{"compound": "FeAl", "space_group": "Pm-3m", "method": "DFT (r2SCAN)", "remark": "doubtful: the cell's symmetry or starting geometry may have kept it from a lower structure", "density of states within about 0.2 eV of the Fermi level [states/eV per atom]": 1.393, "mean Fermi velocity [10⁵ m/s]": 2.920, "spin polarisation near the Fermi level [%]": -76.49, "largest spin moment on one atom [μB]": 2.186, "experiment": "ordered moment = 0 μB (for Fe)"}